CdFeGe2O6 (C2/c) by DFT (PBEsol) -> net magnetic moment μ 0.41 Bohr magnetons per atom
Hf6RuGa2 (P-62m), neutral Hf vacancy (14-fold site), 27-atom cell by r2SCAN meta-GGA -> density of states within about 0.4 eV of the Fermi energy 0.869 states/eV per atom
ordered Hg0.6Zn0.4Se (Cm), neutral missing mercury atom (v_Hg) (site 2 of 3), 30-atom supercell, referenced to the pure elements by HSE06 hybrid DFT (remark: doubtful: it includes the strain energy of another functional's geometry) -> defect formation enthalpy ΔH_f 2.93 eV
15R-SiC (R3m), Ru substituting for Si (site 2 of 5), 1 in 20 by r2SCAN meta-GGA -> a-axis lattice constant 3.092 angstrom, cell parameter along the c axis 37.95 angstrom, average distance from the dopant site to its 4 nearest neighbors 1.985 angstrom, volumetric strain based on volume per atom 1.391 %
Rb2Zn2OS2 (C2/m), neutral missing zinc atom (v_Zn), 28-atom supercell, referenced to the pure elements by DFT (PBEsol) (remark: doubtful) -> defect formation enthalpy ΔH_f 4.17 eV
(100)-oriented YVGe surface (P4/nmm), d_slab = 3.9 Å by PBEsol+DMFT -> maximum long-time d-shell magnetic moment in the paramagnetic phase 1.303 Bohr magnetons, largest instantaneous d-shell magnetic moment 2.284 Bohr magnetons, quasiparticle mass renormalization 2.263
(110)-oriented Zr5RuFe4 surface (P4/mmm), d_slab = 4.5 Å by r2SCAN meta-GGA -> calculated bandgap energy 0.00 eV
(010)-oriented HfPtSi surface (P21/m), d_slab = 3.9 Å by rev-vdW-DF2 -> WF 4.71 eV
hexagonal magnesium boron nitride, manganese substituting for magnesium (Mn_Mg) (3-fold site), 1 out of 24 by TASK (remark: doubtful) -> calculated largest gap near E_F 1.337 eV
RbGdSe2 (R-3m) by DFT (PBEsol) -> calculated bandgap energy 1.34 eV
tetragonal SrHfO3 (I4/mcm), Mg substituting for Hf, 1 in 8 by TM -> M_tot per cell 2 Bohr magnetons, maximum site-projected spin moment 0.193 Bohr magnetons
IrPtTe6 (R-3) by BEEF-vdW -> density of states within about 0.4 eV of the Fermi energy 0.425 states/eV per atom
Ga2NAs (R3m) by DFT (PBEsol) (remark: doubtful) -> density of states within about 0.4 eV of the Fermi energy 0.140 states/eV per atom
(101)-oriented La3Cu4P4O2 surface (I4/mmm), d_slab = 7.9 Å by HSE06 hybrid DFT -> density of states within about 0.2 eV of the Fermi energy 0.185 states/eV per atom
(100)-oriented Y3PSb2 surface (I4/mmm), d_slab = 6.3 Å by HLE17 -> density of states within about 0.2 eV of the Fermi energy 0.437 states/eV per atom
rock-salt LuS (Fm-3m), Cl substituting for S, 6.25% Cl by optB88-vdW (remark: doubtful: the k-mesh, or the interpolation on it, may be too coarse) -> density of states within about 0.4 eV of the Fermi energy 0.430 states/eV per atom
MgTaRh2 (P4/mmm), hafnium substituting for tantalum (Hf_Ta), 1 out of 8 by AM05 (remark: doubtful: it includes the strain energy of another functional's geometry) -> energy of substitution -1.15 eV
Ga5Al2As2Sb5 (P1), bismuth substituting for antimony (Bi_Sb) (site 1 of 5), 1 out of 10 by r2SCAN meta-GGA -> calculated largest gap near E_F 0.311 eV, calculated electronic gap between occupied and empty levels 0.311 eV
In4AlPSb4 (Cm), neutral Al-on-In antisite (site 4 of 4), 30-atom cell by HSE06 hybrid DFT -> calculated largest gap near E_F 0.680 eV, calculated electronic gap between occupied and empty levels 0.680 eV
LaRhGeO (P4/nmm) by PBEsol+DMFT -> calculated bandgap energy 0.00 eV
Sc4SbTeS2 (P2/m) by r2SCAN-L -> density of states within about 0.4 eV of the Fermi energy 0.500 states/eV per atom
Pd3Au2Al (Cmmm) by PET-OMAD-S (machine-learned potential) -> bulk elastic modulus 174 GPa
Sc4ZrCu (P4/mmm), Zn substituting for Cu, 1 in 4 by HSE06 hybrid DFT -> density of states within about 0.4 eV of the Fermi energy 0.828 states/eV per atom
WPt3 (I4/mmm) by SOGGA -> calculated bandgap energy 0.00 eV
BiSeBr (P3m1), sheet, 1 layer by TPSS -> conduction-band effective mass 0.22 m0
(001)-oriented Ti4SnTe8 surface (F-43m), d_slab = 11.2 Å by DFT (PBEsol) -> γ_surf 0.28 J m⁻²
LiTiTe2 (P-3m1), (10-10) surface, 10.1 Å film by r2SCAN meta-GGA -> density of states within about 0.2 eV of the Fermi energy 0.330 states/eV per atom, spin polarisation in the vicinity of the Fermi level 99.03 %, maximum site-projected spin moment 1.306 Bohr magnetons
(111)-oriented PuRh3 surface (Pm-3m), d_slab = 9.1 Å by HSE03 -> density of states within about 0.2 eV of the Fermi energy 1.098 states/eV per atom
InAl2P2As, (100) film, about 8 Å thick (on the ordered crystal's own axes) by DFT (PBEsol) -> IP 5.41 eV
Ca5GaGe2 (I4/mcm) by mBEEF (remark: doubtful: the average over energy may be far from the value at the Fermi level itself, and can even change the other way) -> density of states within about 0.4 eV of the Fermi energy 0.580 states/eV per atom
sulphotsumoite (Bi3Te2S) by r2SCAN+D3(BJ) -> a-axis lattice constant 4.323 angstrom, cell parameter along the c axis 23.79 angstrom; vs observed: a = 4.316, c = 23.43 Å (X-ray diffraction)
CdSnPSb (I212121), vanadium substituting for tin, 1 out of 8 by HSE06 hybrid DFT -> energy of substitution 0.25 eV